DFT results

Co$_{2}$Ta$_{3}$Ti (space group Fmm2, No. 42) by PET-OMAD-S (machine-learned potential) → volume 15 Å³/atom
Hf2GeS4Se2 (space group Cm), -1% uniaxial strain along [010] by r²SCAN+D3(BJ) (remark: without LO-TO splitting) → top zone-centre optical mode 362 cm-1
Ga$_{5}$InSe$_{3}$Te$_{3}$ (space group Cm, No. 8) by HSE06+D3(BJ) → volume 27 Å³/atom
SnSi9 (space group Imm2) by hybrid DFT (HSE06) (remark: doubtful) → theoretical lowest direct bandgap 0.867 eV
MgZn4O5 (space group I4/mmm), +1.5% biaxial strain in the (100) plane, other dimensions held by DFT-PBEsol → strain energy E$_{s}$ 5.168 meV/atom, average in-plane stress (tensile positive) 5.889 GPa
IrMnTe (space group F$\bar{4}$3m, No. 216) by DFT (LDA) → lowest zone-centre optic mode frequency (negative when imaginary) 174.5 cm-1
HfPtSe$_{6}$Zr (space group P3m1, No. 156), -0.5% biaxial strain in the (0001) plane by rev-vdW-DF2 → strain energy E$_{s}$ 0.573 meV/atom, average in-plane stress (tensile positive) -0.747 GPa
As$_{2}$In$_{3}$P (space group I$\bar{4}$m2, No. 119) by DFT (LDA) → volume 26 Å³/atom
CdSe$_{2}$TeZn$_{2}$ (space group P3m1, No. 156) by PET-OMAD-S (machine-learned potential) → ΔH$_{f}$ -0.5 eV/atom
Ag$_{2}$PbS$_{4}$Sr (space group I$\bar{4}$2m, No. 121), +1.5% uniaxial strain along [100], other dimensions held by DFT-PBEsol → lowest zone-centre optic mode frequency (negative when imaginary) 56.21 cm-1
InGa3Sb4 (space group Pmm2) by DFT-PBEsol → volume 30 Å³/atom
ZrCo3Al2 (space group P4/mmm) by hybrid DFT (HSE06) → theoretical bandgap 0.0 eV
Cd2Si2PSbAs2 (space group C2) by r²SCAN+SOC → ΔH$_{f}$ -0.2 eV/atom
Al$_{4}$GaN$_{3}$O$_{3}$ (space group Pmm2, No. 25) by DFT-PBEsol → transverse wave speed c$_{T}$ in a polycrystalline solid 4.177 km s⁻¹, elastic-constant Debye temperature T$_{D}$ 613.2 K
copper metavanadate (space group P$\bar{1}$, No. 2), -0.5% uniaxial strain along [001] by hybrid DFT (HSE06) → d$_{max}$ from V to its first coordination shell 1.970 Å, strain averaged over the two transverse directions 0.020 %
As$_{2}$HfTi$_{2}$Zr (space group I4mm, No. 107) by hybrid DFT (HSE06) (remark: without LO-TO splitting) → top zone-centre optical mode 372 cm-1
La$_{2}$SiZn (space group Amm2, No. 38) by hybrid DFT (HSE06) (remark: doubtful: it includes the strain energy of another functional's geometry) → ΔH$_{f}$ -0.6 eV/atom
CuMgRbSe$_{2}$ (space group Cmme, No. 67) by DFT (r2SCAN) (remark: without LO-TO splitting) → top zone-centre optical mode 343 cm-1
rock salt zinc(II) oxide (space group Fm$\bar{3}$m, No. 225), -0.5% uniaxial strain along [111] by PET-OMat-S (machine-learned potential) → volume 10 Å³/atom [experiment: unstrained ZnO (P63mc): volume 11.90 Å³/atom (293 K, diffraction)]
Na3HF2 (space group Immm), +1.6% uniaxial strain along [001], other dimensions held by evGW0@r²SCAN → theoretical bandgap 8.6 eV
As$_{2}$BiGa$_{4}$P (space group I$\bar{4}$, No. 82) by vdW-DF2 (remark: without LO-TO splitting) → top zone-centre optical mode 277 cm-1
NaIBr6 (space group R-3) by DFT (r2SCAN) (remark: doubtful) → electron effective mass 3.08 m0
Sb$_{2}$Se$_{2}$Te (space group R$\bar{3}$m, No. 166), +4.5% shear strain between [11-20] and [0001] by HSE06+D3 → average nearest-neighbour interatomic distance 2.843 Å, minimum distance from Se to its nearest neighbors 2.776 Å, d$_{max}$ from Se to its first coordination shell 2.793 Å
CdHgZn2Se4 (space group P3m1) by DFT (r2SCAN) → electron effective mass 0.07 m0